Simulation summary

Q: What does DFT-PBEsol give for AlGa3Hg2Se4 (Cm, monoclinic)?
A: The volume per atom is 26.5 Å3/atom.

Task: estimate the EAM (force field) result for Ag5Cu2 (I4/mmm).
Answer: volume per atom 15.8 Å3/atom

Task: estimate the DFT (LDA) result for Br4I2Rb2Te (I4/m, tetragonal).
Answer: volume per atom 32.8 Å3/atom

Task: estimate the DFT-PBEsol result for AuInPd2Sn2 (P-3m1, trigonal).
Answer: volume per atom 19.4 Å3/atom

Task: estimate the SevenNet-l3i5 (machine-learned potential) result for aluminium arsenate (P21, monoclinic).
Answer: volume per atom 17.4 Å3/atom
In experiments on AlAsO4 (P3121), the volume is 13.68 Å³/atom (diffraction).

Task: estimate the MS-PBEl result for In2Ir2PdTi3Zn (Amm2, orthorhombic).
Answer: volume per atom 16.4 Å3/atom

Q: What does DFT-PBEsol give for ZnTiF6 (R-3)?
A: The volume per atom is 13.7 Å3/atom.

Q: What does r2SCAN+D3(BJ) give for GaSnTe (R-3m, rhombohedral)?
A: The volume per atom is 32.2 Å3/atom.

Task: estimate the DFT-r2SCAN result for NaH (Fm-3m).
Answer: volume per atom 13.7 Å3/atom
Experiment gives it a volume of 14.53 Å³/atom (diffraction).

Task: estimate the DFT-PBEsol result for CoCuPt (P4mm, tetragonal).
Answer: volume per atom 12.4 Å3/atom

Q: What does vdW-DF-cx give for CuAl2-type NiTa2 (I4/mcm, tetragonal)?
A: The volume per atom is 15.3 Å3/atom.
In experiments on NiTa2 (I4/mcm), the volume is 15.69 Å³/atom (diffraction).

Q: What does SevenNet-l3i5+D3(BJ) (machine-learned potential) give for S2Se4Sn2Zr (C2/m, monoclinic)?
A: The volume per atom is 24.3 Å3/atom.

Task: estimate the SevenNet-l3i5 (machine-learned potential) result for CoPdPtV (I-4m2, tetragonal).
Answer: volume per atom 13.5 Å3/atom

Q: What does DFT-PBEsol give for AlCoHfRu (Imm2, orthorhombic)?
A: The volume per atom is 14.1 Å3/atom.

Task: estimate the MACE-MPA-0 (machine-learned potential) result for Mg2Au3Ag2Hg2 (Cm).
Answer: volume per atom 18.9 Å3/atom

Task: estimate the DFT-r2SCAN result for CeS8Sn3 (Pm-3m, cubic).
Answer: volume per atom 22.6 Å3/atom